{"formula": "tetragonal tungsten(VI) oxide", "sg": "P4/ncc", "xc": "r2SCAN", "remark": "doubtful: it includes the strain energy of another functional's geometry", "ΔHf [eV atom⁻¹]": -2.30, "expt.": "WO3 (monoclinic, P21/c): formation enthalpy -842.7 kJ/mol (298 K)"}
{"formula": "tetragonal RuAgCo", "sg": "I4mm", "xc": "PBEsol", "ΔHf [eV atom⁻¹]": 0.35}
{"formula": "orthorhombic PdCo₃RuSi₁₀", "sg": "Imm2", "xc": "rSCAN", "remark": "doubtful: it includes the strain energy of another functional's geometry", "ΔHf [eV atom⁻¹]": -0.33}
{"formula": "B1 yttrium monophosphide", "xc": "LDA", "ΔHf [eV atom⁻¹]": -1.73, "expt.": "formation enthalpy -73.7 kcal/mol, or -1.6 eV/atom (NaCl type)"}
{"formula": "trigonal Au₃KNI", "sg": "P3m1", "xc": "PBE", "remark": "doubtful: it includes the strain energy of another functional's geometry", "ΔHf [eV atom⁻¹]": 0.15}
{"formula": "MgCuO2", "sg": "Pmn21", "xc": "SevenNet-0 (machine-learned potential)", "ΔHf [eV atom⁻¹]": -1.52}
{"formula": "orthorhombic Ti₂PbCaO₅Se", "sg": "Amm2", "xc": "SevenNet-l3i5 (machine-learned potential)", "ΔHf [eV atom⁻¹]": -2.41}
{"formula": "α-quartz silicon dioxide", "xc": "PBE", "remark": "doubtful: it includes the strain energy of another functional's geometry", "ΔHf [eV atom⁻¹]": -2.76, "expt.": "formation enthalpy -217.5 kcal/mol (quartz, 298 K)"}
{"formula": "cubic Zr₂CN", "sg": "Fd3̄m", "xc": "PBE", "ΔHf [eV atom⁻¹]": -1.39}
{"formula": "cubic perovskite potassium niobium oxide", "xc": "PBE", "ΔHf [eV atom⁻¹]": -2.53, "expt.": "KNbO3 (orthorhombic perovskite, Amm2): formation enthalpy -1336 kJ/mol (powder, 298 K, oxide melt solution calorimetry with thermochemical cycle)"}
{"formula": "monoclinic ordered AlSe₀.₆₂₅S₀.₃₇₅", "sg": "Cm", "xc": "r2SCAN+rVV10", "remark": "doubtful: it includes the strain energy of another functional's geometry", "ΔHf [eV atom⁻¹]": -0.90}
{"formula": "monoclinic GaYScN₃", "sg": "Cm", "xc": "SevenNet-l3i5 (machine-learned potential)", "ΔHf [eV atom⁻¹]": -1.17}
{"formula": "trigonal ordered Ta₁.₅Nb₁.₅CB₂", "sg": "P3̄m1", "xc": "MACE-MPA-0 (machine-learned potential)", "ΔHf [eV atom⁻¹]": -0.61}
{"formula": "monoclinic V₂NbSi₆", "sg": "C2/m", "xc": "LDA", "remark": "doubtful: it includes the strain energy of another functional's geometry", "ΔHf [eV atom⁻¹]": -0.48}
{"formula": "cubic Ru₅Ti₃", "sg": "Im3̄m", "xc": "SevenNet-l3i5 (machine-learned potential)", "ΔHf [eV atom⁻¹]": -0.48}
{"formula": "tetragonal AlPrGe", "sg": "I4₁md", "xc": "PET-OMat-S (machine-learned potential)", "ΔHf [eV atom⁻¹]": -0.69}
{"formula": "hexagonal VInC₂", "sg": "P6₃mc", "xc": "PBEsol", "ΔHf [eV atom⁻¹]": 0.70}
{"formula": "Ba2SnRuO6", "sg": "C2/m", "xc": "PBE", "ΔHf [eV atom⁻¹]": -1.87}
{"formula": "Al2TeSe", "sg": "P3m1", "xc": "LDA", "ΔHf [eV atom⁻¹]": -0.47}
{"formula": "trigonal Ti₅HfN₆", "sg": "P3̄1m", "xc": "PBEsol", "remark": "doubtful: it includes the strain energy of another functional's geometry", "ΔHf [eV atom⁻¹]": -1.87}
{"formula": "NbSn2S6", "sg": "P-3m1", "xc": "PET-OMAD-S (machine-learned potential)", "remark": "doubtful: it includes the strain energy of another functional's geometry", "ΔHf [eV atom⁻¹]": -0.61}
{"formula": "LiAgNb2O6", "sg": "R3", "xc": "PBEsol", "remark": "doubtful: it includes the strain energy of another functional's geometry", "ΔHf [eV atom⁻¹]": -2.24}
{"formula": "rhombohedral RuBiO₃", "sg": "R3c", "xc": "rSCAN", "remark": "doubtful: it includes the strain energy of another functional's geometry", "ΔHf [eV atom⁻¹]": -1.10}
{"formula": "Hg6TeS2Se3", "sg": "Cm", "xc": "PET-OMAD-S (machine-learned potential)", "ΔHf [eV atom⁻¹]": -0.08}